DFT results

r²SCAN gives LiSbTe2 [P-3m1, trigonal] (uniaxial [0001] strain of -1%) a cell volume per atom of 28.5 Å³ per atom. GGA-PBEsol gives PbCd2S3 [Cc] (-3.6% uniaxial strain along [010]) a cell volume per atom of 27.1 Å³ per atom. r²SCAN predicts that ZrVP [Pnma, orthorhombic] (biaxially strained by -1.5% in the (100) plane) has a cell volume per atom of 15.0 Å³ per atom. In experiments on unstrained ZrVP (Pnma), the volume is 15.39 Å³/atom (diffraction). DFT-LDA predicts that lead(II) bromide (PbBr2) [P-3m1, trigonal] has a cell volume per atom of 32.1 Å³ per atom. Experimentally, PbBr2 (Pnma) has a volume of 30.32 Å³/atom (diffraction). rev-vdW-DF2 predicts that GaInNSb [R3m, rhombohedral] has a cell volume per atom of 20.2 Å³ per atom. r2SCAN+rVV10 predicts that Ti2CdPb [Pmmm, orthorhombic] has a cell volume per atom of 19.2 Å³ per atom. MACE-MPA-0 (machine-learned potential) gives ordered MgS0.25Se0.25Te0.5 [P-42m, tetragonal] (biaxially strained by +0.5% in the (001) plane) a cell volume per atom of 29.7 Å³ per atom. GFN1-xTB (tight binding) gives SnGe3 [Cmcm] a cell volume per atom of 26.2 Å³ per atom.